* HgMg4Se5 (#156): DD-RSH-CAM with spin-orbit coupling calculated band gap 2.13 eV
* R-Nb2O5 (#12): G0W0 with spin-orbit coupling calculated band gap 4.09 eV [expt.: Nb2O5 (amorphous): band gap 3.4 eV]
* In4CdSb4S (#160): HSE06 (remark: without spin-orbit coupling) calculated band gap 0.29 eV
* AlNaI4 (#62): HSE06 calculated band gap 4.49 eV
* NaKTeO3 (#147): HSE06 calculated band gap 4.69 eV
* AlMg2AgS4 (#121): HSE06 calculated band gap 3.55 eV
* Hg8Cd7TiTe8S8 (P1): HSE06 calculated band gap 0.31 eV
* Ca12Ti11SnB24O72 (#2): HSE06 calculated band gap 4.94 eV
* LaSiO3F (P-62c): HSE06 calculated band gap 7.33 eV
* Zn8Se7S (#216): G0W0 with spin-orbit coupling calculated band gap 2.63 eV
* Mo2TeSe3 (#156): HSE06 calculated band gap 1.09 eV [expt.: Mo2TeSe3 (alloy, P63/mmc): optical gap 1.42 eV (1 layer, photoluminescence peak)]
* Ga7Al24CrN32 (Cm): HSE06 calculated band gap 2.54 eV
* Mg6TiO8 (Fm-3m): HSE06 calculated band gap 5.48 eV
* SnHgCu2Se2S2 (#5): HSE06 calculated band gap 0.59 eV
* Pb5Zr4TiO15 (Cm): HSE06 calculated band gap 3.96 eV
* TlBS2 (#166): HSE06 calculated band gap 2.42 eV